PaP2 [P4/nmm], Sr substituting for Pa, 1 in 8 by HSE06 (remark: doubtful) → density of states within about 0.4 eV of the Fermi level 0.322 states/eV per atom
Ti4Sn2CP [P-3m1], N substituting for C, 1 in 4 by PBEsol → density of states within about 0.4 eV of the Fermi level 0.613 states/eV per atom
trigonal PtRhSr6 [No. 163], Al at the Pt position (AlPt), 1/4 substitution by HSE06 → density of states within about 0.4 eV of the Fermi level 0.586 states/eV per atom
tetragonal AlWTa2 [No. 123], Ge at the Al position (GeAl), 1/8 substitution by rev-vdW-DF2 → density of states within about 0.4 eV of the Fermi level 0.611 states/eV per atom
HfZr2CrN4 [I-4m2] by v2-sregTM → density of states within about 0.4 eV of the Fermi level 0.361 states/eV per atom, spin polarisation near the Fermi level 27.76 %, largest spin moment on one atom 2.930 μB
AlB2-type TaB2 [No. 191] by LDA → density of states within about 0.4 eV of the Fermi level 0.337 states/eV per atom
NbPd2 [Immm] by HSE06 → density of states within about 0.4 eV of the Fermi level 0.493 states/eV per atom
orthorhombic Ga5NAs4 [No. 44], neutral missing Ga atom (VGa) (next to 2 N), simulation box of 30 atoms by OFR2 → density of states within about 0.4 eV of the Fermi level 0.254 states/eV per atom
cubic Cu7YO12 [No. 204] by HSE06 → density of states within about 0.4 eV of the Fermi level 0.237 states/eV per atom
rhombohedral Fe8Ti3Sc [No. 160] by MS-B86bl (remark: doubtful) → density of states within about 0.4 eV of the Fermi level 0.720 states/eV per atom, spin polarisation near the Fermi level -12.01 %, largest spin moment on one atom 2.213 μB
triclinic Pd5S [No. 2] by LDA → density of states within about 0.4 eV of the Fermi level 0.921 states/eV per atom
MnFe2Si [Fm-3m] by PBEsol → density of states within about 0.4 eV of the Fermi level 0.820 states/eV per atom, spin polarisation near the Fermi level 84.21 %, largest spin moment on one atom 2.427 μB
monoclinic ZnSnBaSb2 [No. 9], Se at the Sb position (SeSb) (8-fold site), 1/12 substitution by r²SCAN → density of states within about 0.4 eV of the Fermi level 0.172 states/eV per atom
NbNi5 [F-43m], Au substituting for Ni (16-fold site), 20% Au by HSE06 → density of states within about 0.4 eV of the Fermi level 0.493 states/eV per atom
tetragonal Ni2PdIrSi2 [No. 99], neutral Pd-on-Ni antisite (PdNi), simulation box of 24 atoms by HSEsol → density of states within about 0.4 eV of the Fermi level 0.259 states/eV per atom
monoclinic Ca2Sr5 [No. 12], neutral missing Sr atom (VSr) (site 3 of 3), simulation box of 28 atoms by HSE06 → density of states within about 0.4 eV of the Fermi level 1.035 states/eV per atom
rock-salt CrN [Fm-3m] by AM05 (remark: not the ground state) → density of states within about 0.4 eV of the Fermi level 0.953 states/eV per atom, spin polarisation near the Fermi level 58.72 %, largest spin moment on one atom 2.390 μB; vs expt.: ordered moment 2.4 μB (for Cr, in the orthorhombic phase below the Néel point, by neutron diffraction)
purple plague (Al2Au), Ru at the Au position (RuAu), 1/8 substitution by BEEF-vdW → density of states within about 0.4 eV of the Fermi level 0.355 states/eV per atom
monoclinic InZnLa [No. 12] by PBEsol → density of states within about 0.4 eV of the Fermi level 0.660 states/eV per atom, shear modulus (Hill average) 36.05 GPa, Young's modulus (Hill average) 89.59 GPa, Poisson's ratio (Hill average) 0.242, longitudinal speed of sound in a polycrystal 3.825 km/s, transverse speed of sound in a polycrystal 2.230 km/s
monoclinic Zn8NbZr2Hf [No. 8] by vdW-DF3-opt2 → density of states within about 0.4 eV of the Fermi level 0.907 states/eV per atom
cubic TlLa3C [No. 221], neutral missing C atom (VC), simulation box of 35 atoms by r²SCAN → density of states within about 0.4 eV of the Fermi level 0.630 states/eV per atom
hexagonal Co6MnP4 [No. 187], neutral missing Co atom (VCo) (11-fold site), simulation box of 33 atoms by HSE06 → density of states within about 0.4 eV of the Fermi level 0.212 states/eV per atom, spin polarisation near the Fermi level 49.02 %, net spin moment of the cell 20.03 μB, largest spin moment on one atom 4.226 μB
tetragonal Mo6NbTa [No. 123], neutral Nb-on-Mo antisite (NbMo) (site 3 of 3), simulation box of 32 atoms by rev-vdW-DF2 → density of states within about 0.4 eV of the Fermi level 0.550 states/eV per atom
Fe6Co5Ni [P-3m1] by LDA → density of states within about 0.4 eV of the Fermi level 1.078 states/eV per atom, spin polarisation near the Fermi level -68.70 %, largest spin moment on one atom 2.713 μB
cubic AuFe4Ti [No. 216] by PBEsol → density of states within about 0.4 eV of the Fermi level 0.988 states/eV per atom, spin polarisation near the Fermi level -22.13 %, largest spin moment on one atom 1.820 μB
orthorhombic PtCaSb [No. 62], As at the Sb position (AsSb), x_As = 25% by revTPSS → density of states within about 0.4 eV of the Fermi level 0.405 states/eV per atom
rhombohedral AgPtF6 [No. 148], neutral Pt-on-Ag antisite (PtAg), simulation box of 32 atoms by LDA → density of states within about 0.4 eV of the Fermi level 0.608 states/eV per atom
hexagonal Zn2Sr [No. 194], Al at the Zn position (AlZn) (6-fold site), 1/24 substitution by PBEsol → density of states within about 0.4 eV of the Fermi level 0.504 states/eV per atom
monoclinic Pt4RuLa7 [No. 8], neutral missing La atom (VLa) (site 1 of 7), simulation box of 36 atoms by r2SCAN+D3(BJ) → density of states within about 0.4 eV of the Fermi level 0.736 states/eV per atom
Cu2Al3 [P-3m1] by OFR2 → density of states within about 0.4 eV of the Fermi level 0.256 states/eV per atom
tetragonal Sn12LaCa3 [No. 123] by SOGGA → density of states within about 0.4 eV of the Fermi level 0.461 states/eV per atom
triclinic HgAgF6 [No. 2] by r2SCAN+SOC → density of states within about 0.4 eV of the Fermi level 0.229 states/eV per atom